Ni3CuAl4 (Im-3m) | DFT-PBEsol | density of states within about 0.4 eV of the Fermi level: 0.345 states/eV per atom
NiCu₂Zn₃ (P4/mmm) | DFT-r2SCAN | volume: 12.2 Å³/atom
LaCuS₂ (R3̄m) | DFT-HSE06 | onset of strong absorption (10 per μm): 3.600 eV | reflectance at 589 nm: 16.91 % | refractive index at 589 nm: 2.397 | extinction coefficient at 589 nm: 0.000 | refractive index at 193 nm: 2.277 | extinction coefficient at 193 nm: 1.254
MgZnCd2O4 (Pmmm) | SevenNet-0 (machine-learned potential) | highest zone-centre vibration of the computed cell: 498.2 cm⁻¹
La2Ni3AuAs4 (P-4m2), neutral Au vacancy, 40-atom cell, from the pure elements | DFT-PBEsol | formation energy: -0.04 eV
Hf₂Zr₂Se₄Te₃S (Cm) | rev-vdW-DF2 | density of states within about 0.4 eV of the Fermi level: 0.223 states/eV per atom
CoNi₂B (110) (Cmcm), 7.8 Å film | DFT-PBEsol | surface energy: 2.83 J/m2
MgLa₂ (001) (Cmcm), 11.4 Å film | DFT-r2SCAN (remark: doubtful: the cells may differ in a second way, such as a distortion that only some of them made, so their differences needn't come from the stated change) | distance between the film's outermost nuclei: 8.974 Å
CsCu₅Se₃ (100) (Pmma), 14.9 Å film | DFT-r2SCAN (remark: doubtful: the gap is so narrow that the bands may be crossed or inverted) | theoretical band gap: 0.05 eV; vs observed: bulk CsCu5Se3 (Pmma): band gap 1.4 eV (optical absorption)
MgZn₂Te₃ (100) (I4̄m2), 6.5 Å film | DFT-HSE06 | ionization energy: 5.84 eV
HfPd₂Cu (I4/mmm) | DFT-r2SCAN | volume: 15.3 Å³/atom
Pb2SeTe (Pmmn), neutral Te-on-Se antisite, 32-atom cell, from the pure elements | vdW-DF3-opt1 (remark: doubtful: it includes the strain energy of another functional's geometry) | formation energy: 0.32 eV
AgBiSb2Te4 (I4/mmm) | DFT-HSE06 | theoretical band gap: 0.00 eV
Pt₂CuGa (I4/mmm), neutral Pt monovacancy (V_Pt), 32-atom cell, from the pure elements | DFT (LDA) (remark: doubtful: it includes the strain energy of another functional's geometry) | formation energy: 1.94 eV
InGaAl₃As₅ (Cm), neutral As monovacancy (V_As) (site 2 of 5), 30-atom cell | DFT-r2SCAN | mean outward shift of the defect site's first shell of neighbours: -0.168 Å | largest shift of a host atom: 0.693 Å
MgHf₃N₄ (Pm3̄m), neutral Mg monovacancy (V_Mg), 32-atom cell, from the pure elements | DFT-r2SCAN (remark: doubtful) | formation energy: 1.51 eV